Computed values

1. Ti6CoCu (I4/mmm): DFT-HSE06 enthalpy of formation -0.02 eV per atom
2. NiVO4 (P2/c), on the lattice of FeVO4: BLYP D(E) averaged from about 0.4 eV below to about 0.4 eV above EF 0.479 states/eV per atom, DOS spin polarization near EF 39.79 %, largest atomic spin magnetic moment 0.818 μ_B
3. Cd2ZnFe3 (P4/mmm): DFT-PBEsol theoretical bandgap 0.00 eV
4. Cu3La3Sb4 (I-43d), external pressure of 6 GPa: DFT-PBEsol median optical transition energy 2.155 eV
5. In4Te2SeS (R3m), +2.25% biaxial strain in the (0001) plane: r2SCAN+D3(BJ) mean atomic volume 32.4 Å³/atom
6. Na2HCl (P4/mmm): SCAN median optical transition energy 8.238 eV
7. Y2SrS3 (P-3m1), starting from P-3m1 structure 2: DFT-PBEsol theoretical bandgap 0.00 eV
8. CoNiAl2 (P4/mmm): MACE-MPA-0 (machine-learned potential) enthalpy of formation -0.63 eV per atom
9. Ta6FeP2 (P-62m): DFT-r2SCAN bulk modulus B 234 GPa
10. AgNb5 (Cmmm), ε_[001] = -0.8%, uniaxial: DFT-r2SCAN a-axis lattice constant 4.700 Å, b 13.56 Å, c 3.344 Å, theoretical density 8.920 g/cm^3, average nearest-neighbor distance ⟨dNN⟩ 2.791 Å, minimum first-shell distance around Ag 2.884 Å
11. Ir2CoNiSi2 (P3m1): DFT-r2SCAN a-axis lattice constant 3.988 Å, c 10.53 Å, theoretical density 12.79 g/cm^3, average nearest-neighbor distance ⟨dNN⟩ 2.392 Å
12. AgCd2AlSe4 (Cm): TASK electron band mass 0.19 m0
13. Pd5CrTe (P4/mmm), external pressure of 8 GPa: DFT-HSE06 theoretical bandgap 0.00 eV
14. Sn7In2 (P-31m), -0.5% (0001) biaxial strain: DFT-r2SCAN strain component in the direction normal to (0001) 0.312 %
15. corundum-type Ti2O3: SOGGA11 D(E) averaged from about 0.2 eV below to about 0.2 eV above EF 0.556 states/eV per atom
16. LaPdPtGe2 (C2): MACE-MPA-0 (machine-learned potential) (remark: doubtful: it relaxed to a cell whose proportions differ from the given one's by over 8%) mean atomic volume 19.7 Å³/atom
17. Ni3Ru3Ge2Si2 (Cm), +1% (010) biaxial strain: DFT-HSE06 theoretical bandgap 0.00 eV
18. Cd3CaO4 (Cmmm), on the lattice of Sr3CaO4: PBE0 theoretical bandgap 1.53 eV
19. Mo4W4Nb3Ta3 (Cmmm): DFT-PBEsol mean atomic volume 16.3 Å³/atom
20. Li2Cu2Pd (R-3m): DFT-PBEsol lowest optical phonon frequency at Γ (imaginary shown as negative) 109.4 cm⁻¹
21. Pt5W (P-62m): PET-OMAD-S (machine-learned potential) (remark: without LO-TO splitting) top zone-centre optical mode 187 cm⁻¹
22. Pb2TiCaO6 (P4mm): DFT-HSE06 theoretical bandgap 1.65 eV
23. Pt7Mo6 (R-3m): EAM (force field) (remark: doubtful: the cell is unstable against strain in DFT) bulk modulus B 235 GPa
24. PtSnSSe3 (P3m1): r2SCAN+D3(BJ) mean atomic volume 22.9 Å³/atom
25. CuCo3Ta2 (R-3m): DFT-PBEsol lowest optical phonon frequency at Γ (imaginary shown as negative) -83.11 cm⁻¹
26. ordered ScP0.5As0.5 (P6_3/mmc): DFT-r2SCAN mean atomic volume 19.9 Å³/atom
27. B2 NiTi (Pm-3m): DFT (LDA) D(E) averaged from about 0.2 eV below to about 0.2 eV above EF 1.354 states/eV per atom, average band velocity magnitude at EF 3.537 10⁵ m/s
28. C14H16Cl2N2O6 (P-1), -2.4% biaxial strain in the (100) plane: r2SCAN+D4 (remark: doubtful) directionally averaged hole effective mass (harmonic mean) 4.627 m0
29. Pd5Pt2Fe7 (P4/mmm): DFT-r2SCAN D(E) averaged from about 0.4 eV below to about 0.4 eV above EF 0.614 states/eV per atom, DOS spin polarization near EF -57.55 %, largest atomic spin magnetic moment 3.185 μ_B
30. beta-V2O5: BEEF-vdW theoretical bandgap 1.46 eV; vs measured: V2O5 (orthorhombic Pmmn): optical gap 2.11 eV (powder, 300 K, UV-vis diffuse reflectance)
31. BiBaSe2F (P4/nmm), ε_[110] = +1%, uniaxial: evGW0@r2SCAN theoretical lowest direct bandgap 0.760 eV
32. Ta2Ca2O7 (Fd-3m), ε_[110] = -0.5%, uniaxial: PET-OMAD-S (machine-learned potential) elastic strain energy 0.255 meV/atom, uniaxial normal stress (compression negative) -1.262 GPa